Compound & Symmetry & Case & Theory & Remark & Result \\
\hline
Pb3Mg4TiO12 & R3 & (11-20) surface & band alignment in G0W0 (on r2SCAN's bands) & - & IP (G0W0) 8.48 eV; E$_{vac}$ − E$_{CBM}$ (G0W0, most stable face) 5.53 eV \\
Li2CdPb & F-43m & (110) surface & DFT-r2SCAN & - & specific surface energy 0.5 J/m^2 \\
TaPtAl & F$\bar{4}$3m, #216 & - & DFT-r2SCAN & - & calculated electronic band gap 0.8 eV \\
yttrium fluorosulfide & P2$_{1}$3, #198 & - & an estimate of Ce³⁺'s light (PBEsol ΔSCF and a learned potential's force constants) & - & estimated ΔE$_{Stokes}$(Ce³⁺) 0.21 eV; estimated spectral width of each of the two luminescence bands of trivalent cerium at room temperature 180 meV \\
Tm$_{2}$BC$_{2}$ & I4/mmm, #139 & - & DFT-r2SCAN & 4f moments left out & magnetic moment 0.0 Bohr magnetons per atom \\
4H-SiC, doped with 10^18 cm⁻³ Al, grown at 1850 °C with anion share 1 & - & - & VASP (PBEsol) & - & log₁₀(p/cm⁻³) 17.45; log₁₀ of the concentration of compensating charges in cm⁻³ 13.53; log₁₀(solubility/cm⁻³) 20.38; supersaturation (μ − μ$_{sat}$) -1.48 eV \\
Ba–O complex in 10-nm-thick Ga$_{21}$In$_{15}$N$_{36}$ & - & - & VASP (PBE+U) & - & trap energy measured from the top of the valence band 0.5556 eV; capture barrier for electrons 0.514 eV; log10 SRH carrier lifetime -4.74 s \\
Si: the Si(001) surface with 1 N and 3 H added, structure 5633ed & - & - & our DFT code (PBEsol) & - & energy relative to the initial configuration -1.29 eV \\
CdRh$_{2}$S$_{4}$ & Fd$\bar{3}$m, #227 & - & DFT-r2SCAN & - & formation energy per atom -0.7 eV per atom \\
rhombohedral perovskite cesium germanium iodide & - & - & r2SCAN+rVV10 & - & mass density 4.63 g cm⁻³; energy above the lowest-energy combination of other phases -14 meV atom⁻¹; cohesive energy per atom 2.77 eV per atom \\
U$_{2}$NiC$_{2}$ & I4/mmm, #139 & (110) face & RPBE & - & RPBE molecular adsorption energy of N$_{2}$ -0.44 eV \\
La$_{3}$CuSiS$_{7}$ & P6$_{3}$, #173 & - & DFT-r2SCAN & - & formation energy per atom -1.9 eV per atom \\
Ti$_{2}$TcCo & Fm$\bar{3}$m, #225 & - & DFT-r2SCAN & - & formation energy per atom -0.5 eV per atom \\
PmRhAs & I41md & - & DFT-r2SCAN & - & mass density 8.57 g cm⁻³; energy above the lowest-energy combination of other phases 21 meV atom⁻¹; electronic density of states at the Fermi level N(E$_{F}$) 0.46 per eV per atom \\
B2 NbRu & - & - & DFT-r2SCAN & - & magnetic moment 0.2 Bohr magnetons per atom \\
ThSiN & R$\bar{3}$m, #166 & - & DFT-HSE06 & - & calculated E$_{g}$ (direct) 0.94 eV \\